DFT results

Formula & Space group & System & Method & Remark & Highest zone-center phonon [cm-1] & measured \\
\hline
BaCu2SiSe2Te2 & C2 & - & hybrid DFT (HSE06) & without LO-TO splitting & 413 & - \\
chalcopyrite CdSnAs2 & I-42d & - & DFT (LDA) & without LO-TO splitting & 232 & - \\
ZrSi2-type HfGe₂ & - & -0.75% isotropic strain within the (001) plane & PET-MAD-S 1.6 (machine-learned potential) & without LO-TO splitting & 244 & - \\
SrMoF₆ & No. 87 & ε_[110] = +2%, uniaxial & DFT (r2SCAN) & doubtful: the cells may differ in a second way, such as a distortion that only some of them made, so their differences needn't come from the stated change; without LO-TO splitting & 634 & - \\
In₃AlN₃Sb & No. 25 & - & DFT (r2SCAN) & without LO-TO splitting & 563 & - \\
Zr3TiS8 & R-3m & at 4 GPa & rVV10 & without LO-TO splitting & 341 & - \\
In₄NPAs₂ & No. 115 & - & GFN1-xTB (tight binding) & without LO-TO splitting & 370 & - \\
2H-CuAlO₂ & No. 194 & -2.4% isotropic strain within the (11-20) plane & DFT (r2SCAN) & without LO-TO splitting & 899 & unstrained CuAlO2 (delafossite, R-3m): highest zone-centre phonon = 767 cm⁻¹ (powder, Raman spectroscopy) \\
Ni₄GaAlSn₂ & No. 47 & - & hybrid DFT (HSE06) & without LO-TO splitting & 283 & - \\
MgTiIrIn & No. 216 & - & DFT (r2SCAN) & without LO-TO splitting & 312 & - \\
In₃NbTe₂ & No. 139 & in the unit cell of In₃SbTe₂ & DFT (PBEsol) & without LO-TO splitting & 167 & - \\
GeSiCSn & Cc & - & SG4 & without LO-TO splitting & 760 & - \\